Calculations on ordered InP0.5As0.5 (R3m) with PBE+D3 yield a volume of 27.5 A^3/atom.
As measured, unstrained AlCu (C2/m) has a volume of 14.03 Å³/atom (diffraction). With PET-OMAD-S (machine-learned potential), we obtain for AlCu (R-3m) (+0.5% [0001] uniaxial strain) a volume of 13.3 A^3/atom.